Simulation summary

1. hexagonal close-packed Os: PBEsol density 22.71 g/cm³, mean distance to the nearest neighbour 2.669 Å, lattice constant a 2.731 Å, lattice constant c 4.307 Å, mean distance from the Os site to its 12 nearest neighbours 2.700 Å; vs measured: density 22.5 g/cm³ (hcp, 293 K), a = 2.735, c = 4.318 Å (hcp)
2. scheelite-type AgReO₄: r2SCAN density 7.154 g/cm³, lattice constant a 5.359 Å, lattice constant c 11.57 Å, mean distance from the Ag site to its 8 nearest neighbours 2.554 Å; vs measured: density 6.933 g/cm³, a = 5.36 Å (tetragonal)
3. Cu₂PdH₂ (I4/mmm): PBEsol density 9.082 g/cm³, mean distance to the nearest neighbour 1.775 Å, lattice constant a 2.835 Å, lattice constant c 10.72 Å, mean distance from the Cu site to its 5 nearest neighbours 1.964 Å
4. Al4As3P (P-43m): PBEsol density 3.389 g/cm³, mean distance to the nearest neighbour 2.415 Å, lattice constant a 5.627 Å, mean distance from As to its 4 nearest neighbours 2.451 Å, mean distance from P to its 4 nearest neighbours 2.393 Å
5. NiCoSi₂ (P4/mmm): PBEsol density 6.770 g/cm³, mean distance to the nearest neighbour 2.393 Å, lattice constant a 2.773 Å, lattice constant c 5.544 Å, mean distance from the Ni site to its 14 nearest neighbours 2.570 Å
6. B32 NaIn, under biaxial strain of -1.2% in the (001) plane: PBEsol density 4.720 g/cm³, mean distance to the nearest neighbour 3.158 Å, shortest distance from In to its first shell of neighbours 3.158 Å, longest distance from In to its first shell of neighbours 3.158 Å, strain normal to the (001) plane 1.647 %; vs measured: unstrained NaIn (B32, Fd-3m): density 4.7 g/cm³
7. delta-Ni₂Al₃ (P3̄m1): PBEsol density 4.884 g/cm³, mean distance to the nearest neighbour 2.419 Å, lattice constant a 3.998 Å, lattice constant c 4.872 Å, mean distance from the Ni site to its 11 nearest neighbours 2.527 Å; vs measured: density 4.76 g/cm³ (hexagonal), a = 4.036, c = 4.897 Å (D5_13)
8. In2AsN (P-4m2): PBEsol density 6.254 g/cm³, mean distance to the nearest neighbour 2.325 Å, mean distance from As to its 4 nearest neighbours 2.569 Å, mean distance from N to its 4 nearest neighbours 2.243 Å
9. LaMg2Ge2 (P-3m1): PBEsol density 4.512 g/cm³, mean distance to the nearest neighbour 2.800 Å, lattice constant a 4.465 Å, lattice constant c 7.093 Å, mean distance from the Mg site to its 4 nearest neighbours 2.748 Å
10. NaAlGe (P4/nmm): PBEsol density 3.221 g/cm³, mean distance to the nearest neighbour 2.777 Å, lattice constant a 4.145 Å, lattice constant c 7.357 Å, mean distance from the Ge site to its 4 nearest neighbours 2.608 Å; vs measured: a = 4.164, c = 7.427 Å (diffraction)
11. baddeleyite-type TiO₂ (P2₁/c): PBEsol density 4.624 g/cm³, mean distance to the nearest neighbour 1.914 Å, lattice constant a 4.784 Å, lattice constant b 4.867 Å, lattice constant c 5.004 Å, β of the conventional cell 100.0 °; vs measured: density 4.72 g/cm³ (akaogiite)
12. Ag₂Au (R3̄m): PBEsol density 13.64 g/cm³, mean distance to the nearest neighbour 2.855 Å, lattice constant a 2.855 Å, lattice constant c 21.35 Å, mean distance from the Au site to its 12 nearest neighbours 2.878 Å